DFT results

Q: What does DFT-PBEsol give for Ti<sub>10</sub>Ga<sub>3</sub>Sb<sub>3</sub> (No. 42)?
A: The incompressibility is 130 GPa.

Task: estimate the r²SCAN+U result for ZrV2O7 (Pa-3).
Answer: incompressibility 76 GPa
Experiment gives ZrV2O7 (Pa-3) a bulk modulus of 17 GPa (high-pressure synchrotron X-ray powder diffraction).

Q: What does DFT-r2SCAN give for Fe<sub>4</sub>Zn (No. 69)?
A: The incompressibility is 152 GPa.

Q: What does DFT-PBEsol give for Hf<sub>4</sub>RhHg (No. 123)?
A: The incompressibility is 140 GPa.

Task: estimate the DFT-r2SCAN result for Ag<sub>2</sub>CdIn (No. 25).
Answer: incompressibility 78 GPa

Task: estimate the DFT-r2SCAN result for MgB (No. 166).
Answer: incompressibility 95 GPa

Task: estimate the DFT-r2SCAN result for CrNi<sub>9</sub>Ge<sub>2</sub> (No. 123).
Answer: incompressibility 210 GPa

Q: What does DFT-r2SCAN give for BaCa2Si3O9 (P-1)?
A: The incompressibility is 86 GPa.

Task: estimate the r²SCAN+rVV10 result for Tl5Sb10As3S22 (P1).
Answer: incompressibility 24 GPa

Q: What does DFT-r2SCAN give for AcCdIn (No. 12)?
A: The incompressibility is 50 GPa.

Task: estimate the DFT-r2SCAN result for YPo (No. 225).
Answer: incompressibility 57 GPa

Q: What does DFT-r2SCAN give for Zn<sub>3</sub>In<sub>2</sub>Te<sub>6</sub> (No. 146)?
A: The incompressibility is 34 GPa.

Q: What does DFT-r2SCAN give for Sr<sub>3</sub>TaAs<sub>3</sub>O (No. 62)?
A: The incompressibility is 48 GPa.

Task: estimate the r²SCAN+rVV10 result for AgZnGaTe<sub>3</sub> (No. 122).
Answer: incompressibility 50 GPa

Q: What does DFT-r2SCAN give for BiMg<sub>2</sub>VO<sub>6</sub> (No. 62)?
A: The incompressibility is 87 GPa.

Task: estimate the DFT-r2SCAN result for SiS (silicon monosulfide) (No. 62).
Answer: incompressibility 26 GPa